{"compound": "ordered In₀.₅Al₀.₅N", "space_group": "I4̄2d", "system": "(001) plane strained biaxially by +3.6%", "method": "MACE-MPA-0+D3(BJ) (machine-learned potential)", "mean atomic volume [Å^3/atom]": 12.9}
{"compound": "V₂SeP", "space_group": "P6̄m2", "method": "PET-OMat-S (machine-learned potential)", "mean atomic volume [Å^3/atom]": 14.5}
{"compound": "ordered Ge₀.₅Si₀.₅O₂", "space_group": "P2₁", "system": "under uniaxial strain of +3% in the [100] direction", "method": "PBEsol", "mean atomic volume [Å^3/atom]": 15.2}
{"compound": "ordered GaP₀.₂₅As₀.₇₅", "space_group": "Amm2", "system": "under uniaxial strain of +2.4% in the [100] direction", "method": "SevenNet-l3i5 (machine-learned potential)", "mean atomic volume [Å^3/atom]": 23.2}
{"compound": "CdSe (cadmium(II) selenide)", "space_group": "Fm3̄m", "method": "PBE", "mean atomic volume [Å^3/atom]": 23.7, "experiment": "CdSe (P63mc): volume 28.05 Å³/atom (diffraction)"}
{"compound": "MoZrPCl", "space_group": "Pmm2", "method": "LDA", "mean atomic volume [Å^3/atom]": 16.4}
{"compound": "ordered Mg₀.₂Zn₀.₈O", "space_group": "R3m", "method": "PBEsol", "mean atomic volume [Å^3/atom]": 11.8}
{"compound": "ordered In₀.₂₅Ga₀.₂₅Al₀.₅P", "space_group": "Cm", "method": "PET-MAD-S 1.6 (machine-learned potential)", "mean atomic volume [Å^3/atom]": 21.7}